| Compound | Symmetry | Method | Result | lab value |
|---|---|---|---|---|
| ZnMgSi | P6₃mc | DFT-r2SCAN | calculated electronic band gap 0.00 eV | - |
| ThSb₂ (thorium diantimonide) | P4/nmm | r²SCAN+rVV10 | E_f -0.93 eV atom⁻¹ | - |
| Sc₁₆O₂₁ | P1̄ | DFT-r2SCAN | cell volume per atom 12.9 A^3/atom | - |
| double perovskite Ba2YBiO6 | Fm-3m | DFT-r2SCAN | cell volume per atom 15.9 A^3/atom | volume = 15.73 Å³/atom (diffraction) |
| FeTlSe₂ | I4̄m2 | r²SCAN, averaged at 300 K | average effective mass of holes 0.92 m0 | - |
| Ti7C4O4 | P3m1 | r²SCAN+rVV10 | magnetic moment per atom 0.00 μB/atom | - |
| Rh₂FeNb | P4/mmm | DFT-r2SCAN | cell volume per atom 14.5 A^3/atom | - |
| SnAs₂Se₄ | R3̄m | DFT-r2SCAN | optical permittivity ε_opt 32.02 | - |
| cubic perovskite cesium cadmium fluoride | - | DFT-r2SCAN | E_f -2.73 eV atom⁻¹ | - |
| SnAgMgLi | F4̄3m | DFT-PBEsol | crystal density 5.83 g/cm³; N(EF) 0.18 per eV per atom | - |
| LaTaO₄ (lanthanum tantalate) | Pbcm | r²SCAN+rVV10 | crystal density 7.74 g/cm³; formation energy ΔEcp relative to the most competing phases 21 meV per atom; cohesive energy (E_coh) 7.54 eV atom⁻¹ | - |
| Tl₂Se₃ (thallium(III) selenide) | C2/c | r²SCAN+rVV10 | magnetic moment per atom 0.00 μB/atom | - |
| PdNaCsP₂ | Cmcm | r²SCAN+rVV10 | cell volume per atom 24.8 A^3/atom | - |
| Ga₂SiO₅ | P1̄ | GLLB-SC | calculated difference between the direct and fundamental band gaps (GLLB-SC) 0.05 eV | - |
| La2Al2I | P63/mmc | DFT-PBEsol | PBEsol temperature derivative of pressure at constant volume and 300 K 2.05 MPa/K; adiabatic temperature rise per unit pressure at 300 K (PBEsol) 8.3 K/GPa | - |
| AgAsSe₂ | R3̄m | r²SCAN with spin-orbit coupling | E_inv (r2SCAN, negative for inverted bands) 1.27 eV | - |
| Zr₂Ge | I4/mcm | DFT-PBEsol | E_f -0.81 eV atom⁻¹ | - |
| Al₂MgTe₄ | I4̄2m | r²SCAN+rVV10 | low-frequency dielectric constant 8.6 | - |
| rock-salt yttrium arsenide | Fm3̄m | DFT-r2SCAN | r2SCAN resistivity of a square wire of width 8 nm at 300 K 132.9 micro-ohm cm | - |
| AuRbO₂ | Cmcm | DFT-HSE06 | low-frequency dielectric constant 6.1 | - |
| Bi₂RbF₇ | C2/m | DFT-r2SCAN | E_f -2.68 eV atom⁻¹ | - |
| Ba₃I₅Cl | Imm2 | r²SCAN+rVV10 | magnetic moment per atom 0.00 μB/atom | - |
| RuY | Pm3̄m | DFT-PBEsol | logarithmically averaged phonon energy ħω_log 13.9 meV; electron–phonon coupling constant times mean square phonon energy 63 meV² | - |
| ZrRuSi3 | I4mm | PBEsol, quasi-harmonic to first order | direction-averaged linear CTE at 300 K from PBEsol 10.4 ppm/°C; average linear thermal expansion coefficient from 300 to 1000 K calculated with PBEsol 11.2 ppm/°C; Grüneisen γ (PBEsol, 300 K) 1.95; isochoric thermal pressure coefficient at 300 K calculated with the PBEsol functional 4.55 MPa/K | - |
| BaLiSb | P6₃/mmc | DFT-HSE06 | calculated direct band gap 1.45 eV | - |
| Y₂CoCH₂ | Immm | PET-OMat, Reuss's bound at 300 K (on a structure that the potential relaxed and DFT didn't) | MLIP-predicted bulk modulus (Reuss average) at 300 K 93 GPa | - |
| Ge₂TeI₂ | P3̄m1 | r²SCAN+rVV10 | crystal density 5.50 g/cm³; cohesive energy (E_coh) 2.88 eV atom⁻¹ | - |
| Ga₂SrAs₂ | R3̄m | r²SCAN+rVV10 | magnetic moment per atom 0.00 μB/atom | - |
| Be₄BaO₅ | Fmm2 | DFT-r2SCAN | E_f -2.88 eV atom⁻¹ | - |
| Nb₂CSb₂ | P3̄m1 | r²SCAN+rVV10, from the Fermi surface | average Drude plasma frequency 4.95 eV | - |
| RuTaAs | F4̄3m | DFT-r2SCAN | low-frequency dielectric constant 29.0 | - |
| PbSc2Se4 | Pnma | r²SCAN+rVV10 | low-frequency dielectric constant 42.6 | - |